DFT results

Q: What does r²SCAN give for a sheet of La2SeSTe4?
A: The a is 4.303 Å and the vertical distance between the top and bottom atoms is 9.024 Å.

Q: What does GGA-PBEsol give for CoC4N6 (Pnnm)?
A: The a is 6.685 Å, the lattice constant b is 6.696 Å and the lattice parameter c is 7.022 Å.
Experiment gives CoC4N6 (Pnnm) a = 5.975, b = 7.043, c = 7.404 Å (123 K, diffraction, on the paper's own axes).

Q: What does HSE give for tetragonal Br4 Cs2 Mg1 (I4/mmm, tetragonal)?
A: The a is 5.441 Å, the lattice parameter c is 17.78 Å, the density ρ is 3.847 g/cm³, the avg. NN distance r_NN is 2.974 Å and the shortest interatomic distance is 2.662 Å.

Q: What does r²SCAN give for trigonal Al1 Si1 Y1 (P31m, trigonal)?
A: The a is 7.006 Å and the lattice parameter c is 4.126 Å.

Task: estimate the r²SCAN result for Ge incorporated on the Ti sublattice (Ge_Ti) in cubic Laves phase TiCo2 (doped with 25% germanium).
Answer: a 6.559 Å, average distance from the impurity site to the 16 nearest atoms 2.743 Å and relative variation of the volume per atom -0.874 %

Q: What does r²SCAN give for Ru incorporated on the Zn sublattice (Ru_Zn) in monoclinic ZnWO4 (zinc tungstate) (P2/c, monoclinic) (1 out of 4)?
A: The a is 4.654 Å, the lattice constant b is 5.719 Å, the lattice parameter c is 4.939 Å, the average distance from the impurity site to the 6 nearest atoms is 2.064 Å and the relative variation of the volume per atom is -0.008 %.

Task: estimate the r²SCAN result for Al incorporated on the Ga sublattice (Al_Ga) in cubic Cu1 Ga1 Ge1 (F-43m, cubic) (1 out of 8).
Answer: a 5.794 Å, average distance from the impurity site to the 4 nearest atoms 2.504 Å and relative variation of the volume per atom -0.257 %

Task: estimate the r²SCAN result for Sb substituting for V in C15 TaV2 (Fd-3m) (1 in 16).
Answer: a 7.155 Å, average distance from the impurity site to the 6 nearest atoms 2.630 Å and relative variation of the volume per atom 2.227 %